PBE+D3(BJ) gives ZnSe (space group P4/nmm) a density of 5.567 g/cm³, a mean distance to the nearest neighbour of 2.519 Å, a lattice constant a of 4.072 Å, a lattice constant c of 5.192 Å and a shortest distance from Zn to another atom of 2.519 Å. In experiments on ZnSe (F-43m), the density is 5.27 g/cm³ (Irtran 4). WC predicts that cubic BaTiO3 (space group Pm-3m) has a calculated smallest direct gap of 1.843 eV. In experiments on it, the band gap is 3.41 eV (thermal gap from high-temperature equilibrium conductivity (above 600 C), conductivity minimum vs PO2). r2SCAN meta-GGA predicts that trigonal SSeZr (space group P-3m1) has a calculated smallest direct gap of 0.949 eV. PET-OMAD-S+D3(BJ) (machine-learned potential) gives α-zinc phosphide (biaxial ε∥ = +2%, (100) plane) a volume of 17.7 Å³/atom. Experiment gives unstrained Zn3P2 (P42/nmc) a volume of 18.59 Å³/atom (diffraction). DFT (PBE) predicts that orthorhombic NbO4Ti (space group Cmmm) has a density of states within about 0.2 eV of the Fermi level of 0.601 states/eV per atom. SevenNet-0 (machine-learned potential) predicts that orthorhombic O5Sc2Sn (space group Cmcm) (remark: without LO-TO splitting) has a top optical phonon of 712 cm-1. DFT (PBE) gives tetragonal La2Na2O10Si3 (space group I4/mmm) (biaxial ε∥ = -2.4%, (001) plane) a calculated smallest direct gap of 3.388 eV. DFT-LDA predicts that trigonal C2Na2Pt (space group P-3m1) (remark: doubtful: it includes the strain energy of another functional's geometry) has an energy of formation of 0.03 eV/atom.